DFT results

Within HSE03+SOC, Ti2MoNi (P4/mmm, tetragonal) (remark: without LO-TO splitting) is found to have a highest Γ-point phonon frequency of 322 cm⁻¹.

Within GFN1-xTB (tight binding), AgRu7 (P4/mmm, tetragonal) is found to have a B0 of 174 GPa.

BeZn4S5 (I-4m2) (+1.2% biaxial strain in the (001) plane) was studied in PET-OMAD-S+D3(BJ) (machine-learned potential), where its V/N equals 17.8 Å3/atom.

HgGaAlTe2Se2 (C2, monoclinic) was studied in PBEsol, where its V/N equals 28.5 Å3/atom.

Experimentally, Al0.5In0.5N (alloy, wurtzite, P63mc) has an optical gap of 2.56 eV (film, sputtered on sapphire, degenerate n-type 10^20-10^21 cm-3, Burstein-Moss shifted). Within GW (G₀W₀@HSE06), InAlN2 (R3m) (+1.6% biaxial strain in the (10-10) plane, other dimensions held) is found to have a computed band gap of 2.05 eV.

Within PBEsol, K2CdSnBi2 (P3m1, trigonal) (at the lattice parameters of K2PbSnBi2) (remark: without LO-TO splitting) is found to have a highest Γ-point phonon frequency of 166 cm⁻¹.

Ca2MgNAs (P4/mmm, tetragonal) was studied in SevenNet-0 (machine-learned potential), where its arithmetic mean of the Voigt and Reuss shear moduli equals 39.93 GPa, its aggregate Young's modulus Y (VRH) equals 101.0 GPa, its C11 equals 119.1 GPa, its C12 equals 37.05 GPa, its C13 equals 46.42 GPa and its C33 equals 154.2 GPa.

Within SG4, BaSrMgAs2 (Cmc2_1, orthorhombic) (remark: doubtful) is found to have an average ε∞ of 9.503 and a static refractive index n(0) averaged over directions of 3.083.

Cu10InSn (C2/m, monoclinic) was studied in HSE12s+SOC, where its V/N equals 13.7 Å3/atom.

rhombohedral BaTiO3 (R3m, rhombohedral) ((0001)-plane biaxial strain: +0.8%) was studied in r2SCAN+rVV10, where its elastic strain energy equals 1.719 meV per atom and its mean in-plane stress σ∥ (positive = tensile) equals 2.623 GPa.

Mg2LaZnP3 (P6_3/mmc, hexagonal) was studied in r2SCAN, where its a-axis lattice constant equals 4.130 angstrom, its unit-cell parameter c equals 21.55 angstrom, its D_calc equals 3.609 g/cm³ and its nearest-neighbor distance averaged over all atoms equals 2.575 angstrom.

In the lab, unstrained AuSn (P63/mmc) shows a volume of 22.35 Å³/atom (diffraction). Within HISS, yuanjiangite (AuSn) (+3% uniaxial deformation along [1-100]) is found to have a V/N of 22.8 Å3/atom.

RbTlSe (R3m) (on the lattice of RbTlS) was studied in HSE12s+SOC, where its computed band gap equals 1.72 eV.

Within PBEsol, TaSbO5 (P4/n, tetragonal) is found to have a B0 of 62 GPa.

Within PBEsol, Al4PAs2Sb (P-42m, tetragonal) is found to have a C13 of 52.64 GPa, a C33 of 104.0 GPa, a C44 of 48.26 GPa, a Hill-averaged Poisson ratio of 0.273, an empirically predicted hardness HV of 5.637 GPa and an aggregate compressional wave velocity VP of 5.770 km/s.

Within OFR2, AgBrCl (P2/m, monoclinic) is found to have a DOS within ~0.4 eV of EF of 0.679 states/eV per atom.

Within optB88-vdW, TiNBr (R-3m, rhombohedral) (-3% uniaxial deformation along [11-20]) is found to have a softest optical mode frequency at q = 0 (negative if unstable) of 78.84 cm⁻¹.

In6AlN7 (R3m, rhombohedral) was studied in GW (G₀W₀@r2SCAN), where its computed band gap equals 0.42 eV.

MgZn2Te3 (P3m1) was studied in WC, where its computed band gap equals 1.23 eV.

Within PBEsol, Cs3Rb2CuSb2 (R-3m, rhombohedral) ([0001]–[11-20] shear strain: +1.5%) (remark: without LO-TO splitting) is found to have a highest Γ-point phonon frequency of 235 cm⁻¹.

Within r2SCAN, SrGeV2O8 (C2/m, monoclinic) (remark: doubtful) is found to have an effective mass of electrons of 2.93 m₀.

Al5P3As2 (R3m) (-2.4% biaxial strain in the (0001) plane) was studied in rSCAN, where its computed lowest direct bandgap equals 2.577 eV.

Within HSE12, BaCuGe3 (I4mm, tetragonal) is found to have a V/N of 21.2 Å3/atom.

CsYHgBr6 (P312) (at 2 GPa) was studied in HISS, where its computed band gap equals 3.51 eV.